Calculated properties

MACE-MPA-0 (machine-learned potential) gives cubic BAs (F4̄3m, #216) (at 5 GPa) an atomic volume of 13.5 Å³ per atom. Measurements on BAs (F-43m) at ambient pressure find a volume of 13.63 Å³/atom (diffraction).
PET-OMAD-S (machine-learned potential) gives AgPt (P4/mmm) (remark: doubtful: the cell and its end members may not have kept one structure) a mixing enthalpy (reference states: Pt and Ag, both in space group Fm3̄m) of 67.57 meV per atom.
revPBE predicts that hexagonal close-packed Re (+2.4% biaxial strain in the (0001) plane, other dimensions held) has a N(E) within ~0.2 eV of EF of 0.888 states/eV per atom.
DFT-PBEsol gives GaBP₂ (P4̄m2, #115) an average κL at 300 K of 76.79 W/m-K, a 300 K lattice thermal conductivity (LTC) transverse to the c axis of 86.21 W/m-K, a c-axis phonon thermal conductivity κph at T = 300 K of 57.96 W/m-K and an average lattice thermal conductivity of the isotopically pure crystal at 300 K of 84.16 W/m-K.
PET-OMat-S (machine-learned potential) gives w-BN (P63mc) (-2.4% biaxial strain in the (10-10) plane) an E_strain of 22.57 meV per atom and a mean in-plane normal stress in the tension-positive convention of -26.56 GPa.
PET-OMAD-S (machine-learned potential) predicts that Zn₃In₂ (R3̄m, #166) has a G_VRH of 13.44 GPa, an E_VRH of 37.06 GPa, a C11 of 98.53 GPa, a C12 of 44.22 GPa, a C13 of 39.27 GPa and a C33 of 49.95 GPa.
GFN1-xTB (tight binding) gives rock-salt PbTe (Fm3̄m, #225) (+2.25% biaxial strain in the (001) plane) an E_strain of 27.36 meV per atom and a mean in-plane normal stress in the tension-positive convention of 6.090 GPa.
DFT-PBEsol gives TeSe₃ (R3̄c, #167) a calculated Eg of 0.00 eV.